Calculated properties

HSE12 run on 2H-WSe2 (P63/mmc), +1.8% shear strain between [11-20] and [0001] finished: calculated smallest direct gap = 2.089 eV; vs measured: unstrained WSe2 (P63/mmc): smallest direct gap = 1.69 eV (0 K, reflectance of the A exciton)
r²SCAN+SOC run on Cu2CdSiSeTe3 (No. 8), -3% [100] uniaxial strain, lateral dimensions fixed finished: calculated smallest direct gap = 0.670 eV
DFT-HSE06 run on Cu4Hg2SiGeS8 (No. 6), -0.5% strain applied along the [100] axis finished: calculated smallest direct gap = 1.473 eV, strain energy per atom = 0.180 meV per atom, uniaxial normal stress (compression negative) = -0.585 GPa
HISS run on kesterite-type Ag2ZnGeS4 finished: calculated smallest direct gap = 2.829 eV; vs measured: Ag2ZnGeS4 (tetragonal, I-42m): band gap = 2.5 eV
DFT-HSE06 run on ordered In0.25Ga0.75Sb (No. 160) finished: calculated smallest direct gap = 0.339 eV; vs measured: In0.25Ga0.75Sb (alloy, F-43m): band gap = 0.5 eV (polycrystal, 300 K, electrical and optical)
DFT-HSE06 run on PbSi4C5 (No. 82) finished: calculated smallest direct gap = 3.285 eV
DFT-HSE06 run on LiInS (No. 63) finished: calculated smallest direct gap = 0.698 eV, reciprocal of the direction-averaged inverse hole effective mass = 0.148 m_e
DFT (LDA) run on AlPO4 (No. 65) finished: calculated smallest direct gap = 3.024 eV